Simulation summary

compound	space group	case	functional	remark	result	experiment
rhombohedral YScBi2O6 (yttrium scandium bismuth oxide)	R3, No. 146	-	mBJ	doubtful	electron effective mass m* 3.27 m_0	-
rhombohedral CaHf4O8 (calcium hafnium oxide)	R-3m, No. 166	-	r²SCAN	doubtful: it includes the strain energy of another functional's geometry	formation enthalpy -3.37 eV per atom	-
palladium	-	-	GGA-PBE	-	cell volume per atom 15.3 Å³ per atom	volume 14.75 Å³/atom (diffraction)
ScAlO3	R-3c	at 10 GPa	GGA-PBEsol	-	cell parameter a 5.059 Å; c 12.16 Å; ρ 4.433 g cm⁻³; mean nearest-neighbor separation 1.884 Å; minimum first-shell distance around Sc 2.008 Å; largest Sc–ligand distance in the first coordination shell 2.008 Å	ScAlO3 (perovskite, Pnma) at ambient pressure: density 4.28 g/cm³
delta′-niobium nitride	P63/mmc, No. 194	uniaxial [0001] strain of +3%, laterally clamped	MACE-MPA-0 (machine-learned potential)	-	frequency of the lowest Γ-point optical mode (negative values denote imaginary frequencies) 167.2 cm-1	-
trigonal Mg3PSb	P3m1, No. 156	at p = 2 GPa	GGA-PBEsol	doubtful	average ε_∞ 11.98; directionally averaged long-wavelength refractive index 3.461	-
orthorhombic ordered Mg0.5Cd0.5S0.75Se0.25	Cmmm, No. 65	-2% (010) biaxial strain	GGA-PBE	doubtful: the gap is so narrow that the bands may be crossed or inverted	calculated min. direct gap 0.102 eV	-
monoclinic vanadyl phosphate	C2/c, No. 15	-	GGA-PBE	-	calculated bandgap energy 1.31 eV	-
rock-salt vanadium carbide	Fm-3m, No. 225	-2% (001) biaxial strain	GFN1-xTB (tight binding)	without LO-TO splitting	highest optical phonon frequency at Γ 492 cm-1	-
NiZnSe2	R-3m	-2.4% biaxial strain in the (0001) plane, other dimensions held	r²SCAN	-	calculated bandgap energy 0.00 eV	-
trigonal Mn2OTe	P3m1, No. 156	-	RPBE	-	mean density of states in a window of roughly ±0.2 eV centred on E_F 0.592 states/eV per atom; mean Fermi velocity ⟨v_F⟩ 2.839 10⁵ m/s; spin polarisation near the Fermi level -41.91 %; maximum atom-resolved spin moment 4.282 μ_B	-
monoclinic ordered Hf0.25Zr0.75N	C2/m, No. 12	-	r²SCAN	-	formation enthalpy -2.00 eV per atom	-
hexagonal Pb2Ti2P3Cl3	P-6m2, No. 187	at p = 1 GPa	r²SCAN	-	cell volume per atom 20.6 Å³ per atom	-
cubic ordered Sn0.75Si0.25C	P-43m, No. 215	-0.5% (001) biaxial strain	HSE06@PBE	-	calculated min. direct gap 2.370 eV	-
orthorhombic BAl3Sb4	Pmm2, No. 25	-	r²SCAN	-	mean density of states in a window of roughly ±0.2 eV centred on E_F 0.244 states/eV per atom	-
trigonal Mn3Ag2Cu intermetallic	P3m1, No. 156	-	PET-OMat-S (machine-learned potential)	-	formation enthalpy 0.26 eV per atom	-
trigonal ZrGeSi2O8	P3m1, No. 156	-	MACE-MPA-0 (machine-learned potential)	-	formation enthalpy -2.68 eV per atom	-
GeSi5N8	I-4	-	HSE06@PBE	-	calculated bandgap energy 5.26 eV	-
Ag2Cu3AuSn2	Pm	+0.5% biaxial strain in the (001) plane	GGA-PBE	-	mean density of states in a window of roughly ±0.2 eV centred on E_F 0.289 states/eV per atom; total energy per atom referenced to zero strain 0.411 meV/atom; mean in-plane normal stress in the tension-positive convention 0.727 GPa	-
hexagonal TiSiC2	P63mc, No. 186	-	BLYP	-	electron effective mass m* 0.73 m_0	-
orthorhombic Mn2ZnS3 (manganese zinc sulfide)	Immm, No. 71	uniaxially strained by +1.5% along [001]	MACE-MPA-0 (machine-learned potential)	not the ground state	cell volume per atom 17.2 Å³ per atom	-
orthorhombic FeRhPdNi intermetallic	Pmmm, No. 47	-	GGA-PBEsol	-	ρ 10.62 g cm⁻³; mean nearest-neighbor separation 2.579 Å; cell parameter a 3.571 Å; unit-cell parameter b 3.721 Å; c 3.810 Å; mean bond length between the Rh site and its 12 nearest neighbours 2.618 Å	-
tetragonal gadolinium oxide	P-4m2, No. 115	-	SevenNet-l3i5 (machine-learned potential)	-	c44 22.60 GPa; Voigt-Reuss-Hill Poisson ratio ν_VRH 0.332; aggregate compressional wave velocity V_P 4.798 km s⁻¹; polycrystalline transverse sound velocity 2.404 km s⁻¹; elastic-constant Debye temperature T_D 314.5 K	Gd2O3 (C2/m): Debye temperature 362 K (polycrystal, from elastic constants, sonic resonance); Gd2O3 (cubic, Ia-3): Poisson's ratio 0.276 (293 K)
rhombohedral yttrium orthoaluminate	R-3c, No. 167	-	RPBE	doubtful: it includes the strain energy of another functional's geometry	formation enthalpy -3.12 eV per atom	YAlO3 (perovskite, Pnma): formation enthalpy -1813.4 kJ/mol (298 K)
rhombohedral NiZnSn2O6 (nickel zinc tin oxide)	R3, No. 146	-	PBE+U	-	maximum atom-resolved spin moment 1.800 μ_B	-
AgCuBr2	P3m1	-	GFN1-xTB (tight binding)	-	cell volume per atom 27.7 Å³ per atom	-
cubic FeNi2 intermetallic	Fd-3m, No. 227	-	GGA-PBE	-	formation enthalpy 0.10 eV per atom	-
AlB5P6	Amm2	-	optB86b-vdW	doubtful: it includes the strain energy of another functional's geometry	formation enthalpy 0.11 eV per atom	-
monoclinic ZrPtS4 (zirconium platinum sulfide)	P2/m, No. 10	-3% (100) biaxial strain	LDA	-	total energy per atom referenced to zero strain 17.37 meV/atom; mean in-plane normal stress in the tension-positive convention -5.098 GPa	-
NaSrTa2O6	Cmmm	-1% biaxial strain in the (001) plane	PET-OMAD-S (machine-learned potential)	-	total energy per atom referenced to zero strain 2.358 meV/atom; mean in-plane normal stress in the tension-positive convention -2.982 GPa	-
tetragonal zirconium silicon telluride	P4/nmm, No. 129	-	rev-vdW-DF2	-	mean density of states in a window of roughly ±0.2 eV centred on E_F 0.210 states/eV per atom	-
Y2VAs2O2	P-6m2	at 2.5 GPa	GGA-PBE	-	mean density of states in a window of roughly ±0.2 eV centred on E_F 0.430 states/eV per atom; spin polarisation near the Fermi level 64.41 %; maximum atom-resolved spin moment 1.099 μ_B	-